At the DFT-HSE06 level, strontium thiogallate in Fddd shows an ε<sub>s</sub> of 9. Experimentally, it has a static permittivity of 14 (orthorhombic).
At the DFT-r2SCAN level, pyrite-type rhodium diselenide shows a spin magnetic moment of Rh of 0.00 μ_B.
At the PBE0 level, MnBr2 in P-3m1 shows a calculated band gap E<sub>g</sub> of 5.5 eV. Experimentally, MnBr2 (P-3m1) has a band gap of 5.1 eV (film, 2 layers, 1.7 K, scanning tunnelling spectroscopy).
According to DFT-HSE06, sillenite Bi<sub>12</sub>GeO<sub>20</sub> has a ΔE<sub>f</sub> of -1.2 eV atom⁻¹.
According to SCAN, CuBa<sub>2</sub>TeO<sub>6</sub> in C2/m has a unit-cell edge length a of 10.260 Å, a b-axis lattice constant of 5.714 Å, a lattice constant c of 10.137 Å and a lattice angle β of 107.92 deg.
At the B3LYP level, perovskite gadolinium scandate shows an ε<sub>s</sub> of 28. Experiment gives it a static permittivity of 23.8 (capacitance at room temperature).
According to HSE06+D3, Mg<sub>2</sub>GeSe<sub>4</sub> in Pnma has a calculated minimum direct band gap of 2.53 eV. When Mg2GeSe4 (Pnma) is measured, the band gap is 2.02 eV (orthorhombic, single crystal).
At the DFT-r2SCAN level, cubic CoSe2 in Pa-3 shows a ΔE<sub>f</sub> of -0.3 eV atom⁻¹. When CoSe2 (Pa-3) is measured, the formation enthalpy is -92.5 kJ/mol, or -0.32 eV/atom (298.15 K, from cell measurements at 343 to 431 K, electrochemical cell).
At the r2SCAN0 level, TaAlCa<sub>2</sub>O<sub>6</sub> in P2<sub>1</sub>/c shows a calculated minimum direct band gap of 7.14 eV.
At the PBE0 level, aluminum antimonide in F-43m shows a calculated minimum direct band gap of 2.89 eV. Experimentally, it has a smallest direct gap of 2.3 eV (300 K).
According to PBE0, lithium zinc phosphate in Cc (remark: of the electrons alone, at long wavelengths) has a n of 1.57 and a birefringence Δn of 0.00910.
At the B3LYP level, spinel CdCr2S4 in Fd-3m (on the r2SCAN structure) shows a calculated band gap E<sub>g</sub> of 2.2 eV. When it is measured, the optical gap is 1.6 eV (spinel, 298 K).
At the DFT-PBEsol level, T′-phase neodymium cuprate shows a unit-cell edge length a of 3.922 Å and a lattice constant c of 12.203 Å. In experiments on it, a = 3.94 Å.
According to DFT-PBE, Mn<sub>2</sub>BaSb<sub>2</sub> in I4/mmm has a ΔE<sub>f</sub> of -0.4 eV atom⁻¹.
According to rev-vdW-DF2, zircon-type yttrium arsenate has a ΔE<sub>f</sub> of -2.5 eV atom⁻¹.
At the B3LYP level, C14 Os<sub>2</sub>Sc shows a net magnetization of 0.2 Bohr magnetons per atom.
At the RPBE level, Na2Zn3(SeO3)4 in C2/c shows a unit-cell edge length a of 13.378 Å, a b-axis lattice constant of 6.935 Å, a lattice constant c of 15.165 Å and a lattice angle β of 89.77 deg.
At the rVV10 level, NbS<sub>2</sub>Cl<sub>2</sub> in C2/m shows a unit-cell edge length a of 6.304 Å, a b-axis lattice constant of 11.257 Å, a lattice constant c of 6.629 Å and a lattice angle β of 110.91 deg. When it is measured, a = 6.278, b = 11.091, c = 6.693 Å (crystal structure determination, on the paper's own axes).
According to revPBE+D3, dimorphite (tetraarsenic trisulfide) has a ΔE<sub>f</sub> of -0.1 eV atom⁻¹.
According to DFT-HSE06, α-magnesium hydride in P4<sub>2</sub>/mnm has a ΔE<sub>f</sub> of -0.2 eV atom⁻¹. Measurements on MgH2 (P42/mnm) find a formation enthalpy of -18.6 kcal/mol (tetragonal).
At the rVV10 level, full-Heusler MnCo<sub>2</sub>Ge shows a ΔE<sub>f</sub> of -0.2 eV atom⁻¹. When it is measured, the formation enthalpy is -127 kJ/mol (give or take 0.031, at 298 K, by direct synthesis calorimetry).
At the DFT-r2SCAN level, In<sub>2</sub>La<sub>2</sub>BaSe<sub>7</sub> in Pbam shows a unit-cell edge length a of 12.230 Å, a b-axis lattice constant of 13.062 Å and a lattice constant c of 4.223 Å.
According to r2SCAN+rVV10, perovskite lanthanum scandate has an E<sub>coh</sub> of 7.30 eV atom⁻¹.
At the DFT-HSE06 level, Ba<sub>2</sub>B<sub>6</sub>O<sub>13</sub>H<sub>4</sub> in P2<sub>1</sub> shows a unit-cell edge length a of 6.876 Å, a b-axis lattice constant of 8.718 Å, a lattice constant c of 8.519 Å and a lattice angle β of 100.95 deg.